Calculated properties

Within WC, HgLi2SiTe4 (I-42m) is found to have a volume per atom of 30.4 Å^3/atom.
Within r2SCAN, ZrCuAg2 (I4/mmm) is found to have a volume per atom of 17.1 Å^3/atom.
Sr2Cd4AlInSi2 (C2) was studied in r²SCAN+SOC, where its volume per atom equals 23.9 Å^3/atom.
Within OFR2, fluorite-type PtSn2 (Fm-3m) (+1.2% biaxial strain in the (110) plane) is found to have a volume per atom of 22.6 Å^3/atom. In experiments on unstrained PtSn2 (Fm-3m), the volume is 22.25 Å³/atom (diffraction).
GaMoNbSc (P4mm) (-0.5% isotropic strain within the (110) plane) was studied in PBEsol, where its volume per atom equals 17.0 Å^3/atom.
CdCu (P4/mmm) was studied in HISS+SOC, where its volume per atom equals 16.1 Å^3/atom.
ordered CuScS0.5Te1.5 (C2) was studied in r²SCAN+D3(BJ), where its volume per atom equals 22.8 Å^3/atom.
Within PBEsol, SrNa4As2 (R-3m) is found to have a volume per atom of 25.1 Å^3/atom.
Within PBEsol, B-tantalum pentoxide is found to have a volume per atom of 12.0 Å^3/atom. As measured, Ta2O5 (Pmmm) has a volume of 12.73 Å³/atom (diffraction).
InGaZnO4 (IGZO) (Imma) was studied in r2SCAN, where its volume per atom equals 11.5 Å^3/atom.
BiTlF6 (R-3) (+1.2% biaxial strain in the (10-10) plane) was studied in PET-OMat-S (machine-learned potential), where its volume per atom equals 20.3 Å^3/atom.
Within PET-OMAD-S (machine-learned potential), ZnY3Mg2 (P-3m1) is found to have a volume per atom of 24.8 Å^3/atom.
BiBa4AsO8 (Cmmm) (uniaxial strain ε = +0.75% along [100]) was studied in HISS+SOC, where its volume per atom equals 16.5 Å^3/atom.
Within PBEsol, ScTlF6 (R-3) (at 15 GPa) is found to have a volume per atom of 11.7 Å^3/atom.
Al4In3Sb7 (R3m) was studied in HSE06, where its volume per atom equals 31.7 Å^3/atom.
GaIn5P5Sb (Pmm2) was studied in PET-MAD-S 1.6 (machine-learned potential), where its volume per atom equals 26.1 Å^3/atom.
Within r2SCAN, GaAl2N3 (P-3m1) (at 12 GPa) is found to have a volume per atom of 8.3 Å^3/atom.
Bi2ErLi3 (P-3m1) was studied in PBEsol, where its volume per atom equals 22.2 Å^3/atom.
ordered Hf0.25Zr0.75Ga (Cm) was studied in HSEsol, where its volume per atom equals 18.6 Å^3/atom.
Within rVV10, ordered PdTeI1.5Br0.5 (Pm) is found to have a volume per atom of 30.7 Å^3/atom.
Within PBEsol, ScHf3Ti2 (P-62m) is found to have a volume per atom of 20.2 Å^3/atom.
Within HSE06, HgNaSbO4 (I-4) (remark: doubtful: it relaxed to a cell whose proportions differ from the given one's by over 8%) is found to have a volume per atom of 19.0 Å^3/atom.
Within r²SCAN+rVV10, Zr3S4Se2 (Cm) is found to have a volume per atom of 23.8 Å^3/atom.
Within r2SCAN, V2Ta5 (R-3m) is found to have a volume per atom of 16.7 Å^3/atom.
Within PBEsol, Mg2Si (Fm-3m) is found to have a volume per atom of 21.1 Å^3/atom. When Mg2Si (Fm-3m) is measured, the volume is 21.34 Å³/atom (diffraction).
Within PBEsol, NiPt2Co (P2/m) (+2.4% isotropic strain within the (001) plane) is found to have a volume per atom of 13.5 Å^3/atom.
AlZn3 (C2/m) (-1% isotropic strain within the (010) plane) was studied in SevenNet-0 (machine-learned potential), where its volume per atom equals 15.5 Å^3/atom.
ordered LiIn0.5Al0.5Se2 (I-4) was studied in r2SCAN, where its volume per atom equals 24.7 Å^3/atom.
Within PBEsol, ordered Y2P0.5As0.5Bi (P2/m) is found to have a volume per atom of 26.3 Å^3/atom.
Within PBEsol, Ti4CoCuAl4 (Amm2) is found to have a volume per atom of 14.5 Å^3/atom.
InAuPtSr (R3m) was studied in SevenNet-l3i5 (machine-learned potential), where its volume per atom equals 25.0 Å^3/atom.
CdPb3SSe3 (Imm2) (+0.5% isotropic strain within the (001) plane) was studied in r²SCAN+rVV10, where its volume per atom equals 27.1 Å^3/atom.